Relaxed structures from a DFT study of interstitial Mn in C (Fd-3m)

They can include metastable forms and reference structures, such as a clean host or a free molecule. Learned potentials proposed many of the starting structures, and made any amorphous part.

A periodic cell (C128Mn, charge +3), relaxed in DD-RSH-CAM with forces of up to 0.29 eV/Å left:
129
Lattice="7.1195 -7.1195 0 7.1195 0 7.1195 0 -7.1195 7.1195" pbc="T T T"
C 3.098 -2.246 1.313
C 1.315 -0.463 1.313
C 6.694 -5.777 1.36
C 4.904 -3.986 1.361
C 7.55 -8.462 2.217
C 5.785 -6.672 2.231
C 4.007 -4.894 2.231
C 2.219 -3.13 2.217
C 3.002 -0.556 3.004
C 6.668 -7.568 3.112
C 4.896 -5.784 3.119
C 8.433 -5.798 3.094
C 3.114 -4.013 3.112
C 6.677 -4.003 3.12
C 1.315 -2.247 3.096
C 4.884 -2.246 3.095
C 7.58 -10.22 4.018
C 9.306 -8.494 3.989
C 5.785 -8.449 4.006
C 4.007 -6.674 4.006
C 7.554 -6.681 3.998
C 2.232 -4.894 4.007
C 5.785 -4.895 4.005
C 4 -3.126 3.999
C 10.092 -5.914 4.766
C 4.765 -0.588 4.762
C 6.694 -9.319 4.902
C 4.897 -7.561 4.895
C 8.433 -7.585 4.88
C 3.121 -5.784 4.895
C 6.671 -5.787 4.892
C 1.362 -3.987 4.902
C 4.894 -4.009 4.891
C 8.448 -4.011 4.894
C 3.096 -2.247 4.881
C 6.671 -2.233 4.894
C 7.633 -11.968 5.83
C 5.832 -10.166 5.831
C 9.353 -10.229 5.791
C 11.102 -8.475 5.775
C 4.007 -8.448 5.784
C 7.57 -8.446 5.791
C 2.232 -6.672 5.784
C 5.785 -6.674 5.784
C 9.326 -6.696 5.775
C 4.007 -4.895 5.784
C 7.561 -4.899 5.78
C 5.78 -3.12 5.78
C 6.708 -11.093 6.705
C 4.904 -9.318 6.692
C 8.466 -9.334 6.68
C 3.114 -7.567 6.666
C 6.677 -7.559 6.675
C 10.241 -7.56 6.665
C 1.362 -5.777 6.692
C 4.894 -5.788 6.669
C 8.448 -5.785 6.668
C 3.122 -4.004 6.675
C 6.671 -4.009 6.669
C 10.197 -3.981 6.697
C 4.895 -2.232 6.667
C 8.449 -2.232 6.665
C 6.702 -0.477 6.699
C 12.054 -5.74 6.828
C 2.219 -8.462 7.549
C 7.579 -13.781 7.578
C 5.833 -11.968 7.633
C 9.352 -12.007 7.569
C 4.02 -10.219 7.579
C 7.586 -10.214 7.585
C 11.123 -10.235 7.563
C 12.893 -8.463 7.569
C 5.792 -8.446 7.571
C 9.352 -8.448 7.567
C 3.999 -6.68 7.553
C 7.565 -6.676 7.564
C 11.124 -6.676 7.591
C 5.781 -4.899 7.559
C 9.336 -4.905 7.57
C 7.558 -3.122 7.557
C 4.883 -7.584 8.432
C 3.095 -5.798 8.431
C 6.671 -5.785 8.445
C 4.895 -4.012 8.446
C 8.449 -4.014 8.447
C 6.668 -2.232 8.447
C 8.466 -11.119 8.465
C 6.683 -9.333 8.465
C 10.241 -9.342 8.456
C 8.459 -7.56 8.456
C 12.016 -7.568 8.465
C 10.233 -5.784 8.464
C 9.306 -13.81 9.305
C 11.102 -12.024 9.323
C 12.894 -10.229 9.335
C 3.991 -8.491 9.307
C 11.124 -8.452 9.346
C 5.779 -6.695 9.325
C 9.347 -6.675 9.346
C 7.57 -4.905 9.336
C 7.57 -12.007 9.353
C 5.792 -10.228 9.352
C 9.352 -10.232 9.351
C 7.569 -8.447 9.351
C 4.766 -5.917 10.09
C 10.241 -11.134 10.238
C 8.459 -9.342 10.239
C 12.016 -9.335 10.23
C 6.668 -7.559 10.239
C 10.238 -7.562 10.236
C 8.467 -5.783 10.23
C 6.701 -3.98 10.201
C 10.982 -13.95 10.97
C 9.326 -12.023 11.103
C 7.565 -10.234 11.123
C 11.124 -10.208 11.123
C 5.779 -8.474 11.104
C 9.347 -8.452 11.124
C 7.594 -6.676 11.123
C 13.078 -11.846 11.191
Mn 11.997 -12.924 11.994
C 10.232 -9.335 12.014
C 8.467 -7.568 12.015
C 12.055 -10.971 12.058
C 6.83 -5.745 12.052
C 9.336 -10.229 12.893
C 7.57 -8.462 12.893
C 13.077 -13.727 13.073
C 11.192 -11.842 13.077

A periodic cell (C128Mn, charge -3), relaxed in DD-RSH-CAM with forces of up to 0.27 eV/Å left:
129
Lattice="7.1195 -7.1195 0 7.1195 0 7.1195 0 -7.1195 7.1195" pbc="T T T"
C 6.69 -5.784 1.34
C 4.9 -4.014 1.323
C 3.134 -2.225 1.325
C 1.349 -0.437 1.331
C 7.573 -8.445 2.216
C 5.784 -6.678 2.224
C 4.005 -4.897 2.218
C 2.239 -3.109 2.213
C 6.675 -7.56 3.111
C 4.898 -5.785 3.111
C 8.442 -5.787 3.104
C 3.127 -4.003 3.107
C 6.672 -4.007 3.112
C 1.352 -2.215 3.106
C 4.894 -2.224 3.113
C 3.081 -0.465 3.135
C 7.607 -10.192 3.975
C 9.32 -8.476 3.998
C 5.788 -8.449 4
C 4.006 -6.675 4.003
C 7.554 -6.679 4.001
C 2.238 -4.889 3.997
C 5.781 -4.896 4.003
C 4.001 -3.118 4.003
C 10.872 -6.869 4.154
C 6.695 -9.328 4.89
C 4.897 -7.564 4.893
C 8.424 -7.586 4.899
C 3.121 -5.784 4.892
C 6.671 -5.786 4.893
C 10.067 -5.823 4.934
C 1.362 -3.984 4.889
C 4.895 -4.005 4.893
C 8.442 -4.002 4.891
C 3.097 -2.248 4.9
C 6.67 -2.222 4.894
C 4.835 -0.557 4.954
C 7.588 -11.988 5.754
C 5.809 -10.223 5.76
C 9.346 -10.239 5.781
C 4.007 -8.458 5.783
C 7.556 -8.457 5.781
C 11.085 -8.516 5.814
C 2.228 -6.673 5.783
C 5.781 -6.675 5.786
C 9.265 -6.708 5.812
C 4.005 -4.896 5.785
C 7.553 -4.895 5.786
C 5.78 -3.117 5.786
C 12.801 -6.912 6.018
C 6.679 -11.133 6.658
C 4.9 -9.353 6.665
C 8.452 -9.35 6.676
C 3.122 -7.563 6.673
C 6.67 -7.567 6.678
C 10.213 -7.577 6.687
C 1.339 -5.782 6.665
C 4.897 -5.784 6.676
C 8.424 -5.793 6.694
C 3.117 -4.009 6.679
C 6.675 -4.002 6.668
C 10.188 -4.012 6.677
C 4.887 -2.249 6.693
C 8.457 -2.215 6.66
C 6.7 -0.496 6.701
C 12.094 -5.913 6.805
C 7.58 -13.799 7.564
C 5.796 -12.041 7.565
C 9.35 -12.021 7.569
C 4.006 -10.243 7.554
C 7.561 -10.241 7.564
C 11.13 -10.244 7.57
C 2.232 -8.452 7.559
C 5.778 -8.454 7.569
C 9.334 -8.462 7.576
C 12.914 -8.478 7.584
C 4.007 -6.674 7.572
C 7.553 -6.67 7.568
C 11.104 -6.687 7.599
C 5.788 -4.892 7.559
C 9.323 -4.892 7.574
C 7.571 -3.107 7.552
C 6.694 -5.78 8.441
C 4.904 -3.991 8.444
C 8.473 -4 8.436
C 6.681 -2.215 8.443
C 8.459 -11.13 8.458
C 10.236 -9.352 8.463
C 6.673 -9.345 8.457
C 4.9 -7.552 8.468
C 8.449 -7.564 8.461
C 12.007 -7.58 8.471
C 3.133 -5.787 8.471
C 10.226 -5.787 8.459
C 9.342 -13.798 9.346
C 7.564 -12.022 9.345
C 5.777 -10.238 9.341
C 12.935 -10.196 9.307
C 4.002 -8.453 9.343
C 11.129 -8.455 9.349
C 9.349 -6.668 9.341
C 5.808 -6.641 9.344
C 7.607 -4.863 9.303
C 11.164 -12.005 9.352
C 9.351 -10.245 9.357
C 7.556 -8.45 9.356
C 6.784 -3.894 10.13
C 10.257 -11.142 10.25
C 8.454 -9.346 10.241
C 12.021 -9.328 10.216
C 10.236 -7.565 10.235
C 6.668 -7.542 10.249
C 8.48 -5.777 10.211
C 5.076 -5.631 10.156
C 13.095 -11.827 10.947
C 9.318 -12.032 11.118
C 7.554 -10.235 11.128
C 11.157 -10.229 11.113
C 9.345 -8.453 11.129
C 5.765 -8.448 11.141
C 7.577 -6.635 11.107
C 12.179 -11.021 11.873
C 6.797 -5.606 11.855
C 10.243 -9.35 12.015
C 8.452 -7.551 12.011
Mn 12.06 -12.879 12.06
C 10.786 -12.039 12.919
C 9.326 -10.221 12.905
C 7.57 -8.458 12.903

A periodic cell (C128Mn, charge -1), relaxed in DD-RSH-CAM with forces of up to 0.17 eV/Å left:
129
Lattice="7.1195 -7.1195 0 7.1195 0 7.1195 0 -7.1195 7.1195" pbc="T T T"
C 4.907 -3.997 1.341
C 3.118 -2.243 1.321
C 1.351 -0.46 1.348
C 6.713 -5.777 1.376
C 7.561 -8.47 2.228
C 5.794 -6.678 2.236
C 4.011 -4.893 2.223
C 2.222 -3.128 2.221
C 6.675 -7.572 3.118
C 4.898 -5.786 3.115
C 8.433 -5.785 3.094
C 3.117 -4.011 3.113
C 6.67 -3.999 3.113
C 1.324 -2.244 3.115
C 4.892 -2.233 3.098
C 3.054 -0.469 3.053
C 7.556 -10.245 4.007
C 5.779 -8.456 4.002
C 9.318 -8.471 3.99
C 4.005 -6.673 4.003
C 7.556 -6.677 4
C 2.225 -4.894 4.009
C 5.781 -4.893 4.003
C 3.999 -3.117 3.998
C 10.122 -5.762 4.84
C 4.763 -0.519 4.759
C 6.674 -9.344 4.893
C 4.894 -7.565 4.892
C 8.445 -7.569 4.888
C 3.119 -5.786 4.896
C 6.671 -5.785 4.89
C 1.346 -3.998 4.904
C 4.893 -4.004 4.89
C 8.433 -3.997 4.879
C 3.101 -2.233 4.889
C 6.663 -2.22 4.893
C 7.631 -11.985 5.832
C 5.779 -10.227 5.778
C 9.344 -10.228 5.777
C 4.002 -8.455 5.779
C 7.559 -8.452 5.78
C 11.109 -8.454 5.756
C 2.238 -6.678 5.794
C 5.78 -6.674 5.78
C 9.327 -6.666 5.774
C 4.004 -4.893 5.78
C 7.555 -4.893 5.778
C 5.779 -3.113 5.779
C 6.693 -11.109 6.688
C 4.894 -9.345 6.672
C 8.461 -9.33 6.67
C 3.121 -7.571 6.672
C 6.672 -7.562 6.671
C 10.261 -7.541 6.657
C 1.379 -5.778 6.71
C 4.893 -5.785 6.669
C 8.448 -5.785 6.67
C 3.116 -3.999 6.668
C 6.67 -4.007 6.668
C 10.206 -3.994 6.662
C 4.896 -2.219 6.661
C 8.461 -2.245 6.67
C 6.763 -0.569 6.76
C 12.275 -5.889 6.869
C 11.121 -10.223 7.547
C 7.617 -13.82 7.616
C 5.836 -11.984 7.629
C 9.355 -12.011 7.569
C 4.005 -10.246 7.555
C 7.568 -10.212 7.566
C 2.229 -8.469 7.561
C 5.779 -8.452 7.56
C 12.919 -8.496 7.588
C 9.352 -8.432 7.554
C 4.001 -6.677 7.556
C 7.56 -6.67 7.56
C 11.19 -6.689 7.581
C 5.779 -4.893 7.556
C 9.346 -4.903 7.558
C 7.565 -3.132 7.566
C 10.235 -9.331 8.443
C 4.891 -7.567 8.445
C 3.099 -5.785 8.432
C 6.672 -5.786 8.447
C 10.26 -5.785 8.444
C 4.882 -3.998 8.432
C 8.454 -11.115 8.451
C 6.673 -9.33 8.458
C 8.457 -7.552 8.454
C 12.027 -7.588 8.474
C 8.457 -4.022 8.455
C 6.673 -2.247 8.46
C 9.322 -13.803 9.323
C 11.076 -12.01 9.291
C 5.778 -10.229 9.342
C 9.331 -10.217 9.331
C 12.899 -10.227 9.327
C 3.99 -8.471 9.317
C 11.127 -8.452 9.344
C 5.774 -6.663 9.332
C 9.348 -6.668 9.344
C 7.559 -4.905 9.347
C 7.569 -12.011 9.354
C 7.556 -8.433 9.351
C 4.846 -5.755 10.128
C 10.207 -11.116 10.206
C 8.446 -9.331 10.233
C 12.004 -9.332 10.219
C 10.236 -7.561 10.232
C 6.669 -3.996 10.21
C 6.661 -7.542 10.258
C 8.451 -5.787 10.255
C 12.774 -11.881 10.93
C 11.005 -13.888 11.02
C 9.288 -12.012 11.075
C 7.547 -10.223 11.12
C 11.09 -10.194 11.091
C 5.755 -8.453 11.107
C 9.345 -8.453 11.126
C 7.588 -6.691 11.185
C 11.973 -11.015 11.97
C 10.22 -9.332 12.003
C 8.478 -7.588 12.024
Mn 12.166 -12.946 12.168
C 6.876 -5.892 12.26
C 10.908 -11.878 12.769
C 9.324 -10.225 12.9
C 7.588 -8.496 12.917
C 13.245 -13.759 13.237

A periodic cell (C128Mn, charge -1, net moment 2 μB), relaxed in DD-RSH-CAM with forces of up to 0.22 eV/Å left:
129
Lattice="7.1195 -7.1195 0 7.1195 0 7.1195 0 -7.1195 7.1195" pbc="T T T"
C 4.906 -4 1.339
C 3.12 -2.242 1.322
C 6.715 -5.778 1.377
C 1.358 -0.459 1.355
C 7.564 -8.468 2.231
C 5.795 -6.677 2.236
C 4.01 -4.895 2.222
C 2.223 -3.127 2.223
C 6.677 -7.569 3.119
C 4.899 -5.785 3.115
C 8.438 -5.781 3.098
C 3.116 -4.013 3.113
C 6.672 -4 3.113
C 1.324 -2.243 3.118
C 4.894 -2.241 3.094
C 3.056 -0.468 3.055
C 7.554 -10.245 4.007
C 5.779 -8.452 3.999
C 9.32 -8.47 3.994
C 4.003 -6.671 4.003
C 7.558 -6.675 4.002
C 2.223 -4.895 4.01
C 5.782 -4.893 4.003
C 3.999 -3.122 3.998
C 4.757 -0.566 4.752
C 6.668 -9.346 4.89
C 4.893 -7.563 4.89
C 8.445 -7.567 4.89
C 3.118 -5.785 4.897
C 6.672 -5.784 4.891
C 10.122 -5.745 4.854
C 1.342 -4.001 4.904
C 4.893 -4.006 4.891
C 8.435 -3.994 4.882
C 3.097 -2.241 4.892
C 6.666 -2.224 4.894
C 7.628 -11.99 5.83
C 5.766 -10.23 5.766
C 9.339 -10.232 5.777
C 4 -8.451 5.778
C 7.557 -8.454 5.779
C 11.106 -8.468 5.758
C 2.238 -6.678 5.795
C 5.78 -6.673 5.78
C 9.327 -6.661 5.778
C 4.004 -4.893 5.781
C 7.557 -4.893 5.779
C 5.78 -3.115 5.779
C 6.684 -11.115 6.681
C 4.892 -9.346 6.666
C 8.458 -9.332 6.669
C 3.122 -7.569 6.674
C 6.672 -7.562 6.67
C 10.259 -7.545 6.657
C 1.38 -5.778 6.713
C 4.894 -5.784 6.669
C 8.449 -5.784 6.673
C 3.116 -3.999 6.669
C 6.672 -4.008 6.669
C 10.215 -3.991 6.665
C 4.897 -2.223 6.664
C 8.463 -2.246 6.672
C 6.774 -0.572 6.773
C 12.271 -5.902 6.873
C 11.121 -10.223 7.548
C 7.625 -13.825 7.624
C 5.833 -11.99 7.626
C 9.356 -12.011 7.571
C 4.007 -10.244 7.554
C 7.562 -10.215 7.562
C 2.231 -8.468 7.563
C 5.779 -8.454 7.557
C 12.922 -8.496 7.589
C 9.349 -8.434 7.553
C 4.003 -6.675 7.558
C 7.561 -6.669 7.56
C 11.184 -6.689 7.581
C 5.78 -4.893 7.556
C 9.349 -4.901 7.559
C 7.567 -3.132 7.567
C 8.452 -11.114 8.449
C 10.234 -9.329 8.441
C 4.893 -7.567 8.444
C 3.102 -5.781 8.436
C 6.675 -5.784 8.447
C 10.258 -5.786 8.445
C 4.885 -3.995 8.432
C 6.672 -9.332 8.455
C 8.456 -7.551 8.453
C 12.027 -7.585 8.471
C 8.458 -4.021 8.456
C 6.675 -2.246 8.461
C 9.327 -13.801 9.327
C 11.08 -12.003 9.294
C 5.778 -10.233 9.338
C 9.328 -10.215 9.327
C 12.903 -10.224 9.326
C 3.993 -8.47 9.32
C 7.555 -8.434 9.348
C 11.127 -8.445 9.338
C 5.778 -6.66 9.328
C 9.346 -6.667 9.345
C 7.571 -12.01 9.355
C 7.559 -4.902 9.35
C 4.857 -5.744 10.12
C 10.206 -11.104 10.203
C 8.444 -9.329 10.231
C 12.003 -9.321 10.211
C 10.234 -7.559 10.231
C 6.667 -3.991 10.214
C 6.661 -7.546 10.256
C 8.448 -5.787 10.255
C 12.755 -11.853 10.94
C 11.019 -13.893 11.02
C 9.295 -12.005 11.079
C 7.549 -10.224 11.12
C 11.08 -10.163 11.079
C 5.759 -8.469 11.104
C 9.339 -8.446 11.126
C 7.584 -6.692 11.184
C 11.935 -11.004 11.934
C 10.214 -9.321 12
C 8.474 -7.586 12.025
Mn 12.162 -13.009 12.16
C 6.878 -5.904 12.265
C 10.934 -11.853 12.756
C 9.326 -10.224 12.902
C 7.589 -8.498 12.921
C 13.259 -13.765 13.257
